Task: estimate the r2SCAN result for LiHf<sub>4</sub>B<sub>6</sub> (P-6m2, hexagonal).
Answer: calculated band gap 0.0 eV

Task: estimate the r2SCAN result for YAuF₆ (C2, no. 5).
Answer: calculated band gap 2.7 eV

Q: What does r2SCAN+rVV10 give for NbWS4 (Pm)?
A: The calculated band gap is 0.0 eV.

Task: estimate the HSE06 result for Th2OsTe (P63/mmc).
Answer: calculated band gap 0.0 eV

Task: estimate the HSEsol result for perovskite BaZrS<sub>3</sub> (Pnma, orthorhombic).
Answer: calculated band gap 1.4 eV
As measured, it has a band gap of 1.96 eV (orthorhombic perovskite, single crystal, 80 K, photoluminescence).

Q: What does r2SCANh give for I<sub>2</sub>O<sub>5</sub> (P2<sub>1</sub>/c, monoclinic)?
A: The calculated band gap is 4.0 eV.

Q: What does r2SCAN+rVV10 give for AlCrO<sub>4</sub>F (Pnma, orthorhombic)?
A: The calculated band gap is 2.7 eV.

Task: estimate the HSE06 result for In<sub>5</sub>As<sub>11</sub>O<sub>24</sub> (C2, monoclinic).
Answer: calculated band gap 4.3 eV

Task: estimate the r2SCAN+rVV10 result for GaAsO<sub>3</sub> (R-3, rhombohedral).
Answer: calculated band gap 4.1 eV

Q: What does r2SCAN+U+rVV10 give for Bi<sub>2</sub>Fe<sub>2</sub>O<sub>5</sub> (P-1, triclinic)?
A: The calculated band gap is 0.0 eV.

Task: estimate the r2SCAN+U result for TlFeO(CO₃) (P-62m, no. 189).
Answer: calculated band gap 2.1 eV

Task: estimate the r2SCAN result for LaYRhAl<sub>4</sub>Si<sub>2</sub> (Amm2, orthorhombic).
Answer: calculated band gap 0.0 eV

Task: estimate the r2SCAN+U result for Lu2NiO5 (C2/m).
Answer: calculated band gap 1.2 eV

Q: What does HSE06 give for Mg<sub>2</sub>Au (Pnma, orthorhombic)?
A: The calculated band gap is 0.0 eV.

Q: What does r2SCAN give for Al<sub>4</sub>TaNb<sub>3</sub>O<sub>16</sub> (Pm, monoclinic)?
A: The calculated band gap is 4.1 eV.

Q: What does r2SCAN give for CaMnHf<sub>2</sub>Se<sub>6</sub> (P2/m, monoclinic)?
A: The calculated band gap is 1.1 eV.

Task: estimate the r2SCAN result for NaRaP (Pnma, orthorhombic).
Answer: calculated band gap 1.6 eV

Task: estimate the r2SCAN result for Cu5InO4 (P2/c).
Answer: calculated band gap 0.2 eV

Task: estimate the HSE06 result for YMnO4 (I41/amd).
Answer: calculated band gap 3.1 eV

Q: What does HSE06 give for Bi12NiO20 (I23)?
A: The calculated band gap is 0.9 eV.

Task: estimate the r2SCAN result for BaAl2ZrO6 (C2/c).
Answer: calculated band gap 5.3 eV

Q: What does r2SCAN+rVV10 give for Fr<sub>3</sub>NaPt<sub>2</sub>Sb<sub>4</sub> (Amm2, orthorhombic)?
A: The calculated band gap is 0.7 eV.

Task: estimate the HSE06 result for Au<sub>2</sub>SeS<sub>4</sub> (P2<sub>1</sub>/m, monoclinic).
Answer: calculated band gap 1.3 eV

Q: What does HSEsol give for LiZnAsSe4 (I-4)?
A: The calculated band gap is 2.0 eV.